Computed values

GLLB-SC predicts that PbH<sub>3</sub>Br in Cmc2<sub>1</sub> has a m<sub>e</sub>* of 0.47 m_e.
AM05 gives aluminum sulfide in Imm2 a harmonic mean of the directional hole effective masses of 1.092 m_e.
r²SCAN predicts that Zn<sub>2</sub>Hg<sub>3</sub>S<sub>2</sub>Te<sub>3</sub> in Cm has a mean bond length between the Zn site and its 4 nearest neighbours of 2.522 angstrom.
Experiment gives Se (P21/c) a volume of 29.25 Å³/atom (150 K, diffraction). rVV10 predicts that Se in Cmme (remark: doubtful: it relaxed to a cell whose proportions differ from the given one's by over 8%) has a V/N of 30.0 A^3/atom.
PBEsol gives NbGe<sub>2</sub>O<sub>6</sub> in P-31m a V/N of 10.2 A^3/atom.
In the lab, ScV0.5P0.5O4 (alloy, I41/amd) shows a band gap of 3.46 eV (295 K, diffuse reflectance). HSE06 gives Sc<sub>2</sub>VPO<sub>8</sub> in I-4m2 a calculated energy band gap of 4.53 eV.
PBEsol gives CsGeBiCl<sub>6</sub> in P312 a ΔH<sub>f</sub> of -1.24 eV atom⁻¹.
SCAN gives K3SbO4 in P-43n (-1.5% biaxial strain in the (001) plane) (remark: doubtful) a harmonic mean of the directional hole effective masses of 5.814 m_e.
As measured, C2H3N (P21/c) has a volume of 9.72 Å³/atom (293 K, diffraction). vdW-DF2 predicts that acetonitrile in P2<sub>1</sub>/c has a V/N of 10.3 A^3/atom.
PET-OMat-S (machine-learned potential) gives BaZrV<sub>2</sub>O<sub>8</sub> in P-3m1 an elastic tensor component C<sub>44</sub> of 27.22 GPa, a Voigt-Reuss-Hill Poisson ratio ν<sub>VRH</sub> of 0.311, a longitudinal sound velocity v<sub>l</sub> (polycrystalline) of 5.218 km/s, a v<sub>t</sub> (polycrystal) of 2.730 km/s and a Debye temperature Θ<sub>D</sub> from the average sound velocity of 350.5 K.
EAM (force field) gives Co<sub>8</sub>NiPt in P3m1 an elastic tensor component C<sub>44</sub> of 61.37 GPa, a Voigt-Reuss-Hill Poisson ratio ν<sub>VRH</sub> of 0.353, a longitudinal sound velocity v<sub>l</sub> (polycrystalline) of 5.023 km/s, a v<sub>t</sub> (polycrystal) of 2.397 km/s and a Debye temperature Θ<sub>D</sub> from the average sound velocity of 355.8 K.
MACE-MPA-0 (machine-learned potential) gives Ba<sub>3</sub>N in Cmme (remark: doubtful: it relaxed to a cell whose proportions differ from the given one's by over 8%) a frequency of the lowest Γ-point optical mode (negative values denote imaginary frequencies) of -32.93 cm^-1.
WC predicts that HoMg<sub>2</sub> in Fd-3m has a net spin moment of 1.17 μB per atom.
r²SCAN gives Li<sub>3</sub>ClI<sub>2</sub> in Imm2 a harmonic mean of the directional hole effective masses of 1.104 m_e.
r²SCAN gives Mg<sub>2</sub>ScN in R-3m a V/N of 17.6 A^3/atom.
PBEsol gives CaTiCl<sub>6</sub> in R-3m a calculated smallest valence-to-conduction band gap at the same k-point of 2.105 eV.